Simulation summary

Compound & Symmetry & Functional & Theoretical smallest direct gap [eV] & measured \\
\hline
TlI & F-43m & HSE06@PBE & 3.381 & TlI (Cmcm): band gap = 2.87 eV (single crystal, 2 K, polarised reflectance) \\